MnPt (P4/mmm), transition: Néel / r²SCAN fit to orders, Monte Carlo / Néel point from a spin-model fit to magnetic orders: 722 K [expt.: Néel temperature = 975 K (L1_0)]
orthorhombic CoTeO<sub>3</sub> (Pnma), transition: Néel / r²SCAN fit to orders, Monte Carlo / Néel point from a spin-model fit to magnetic orders: 44 K [expt.: Néel temperature = 78 K (from the magnetic susceptibility)]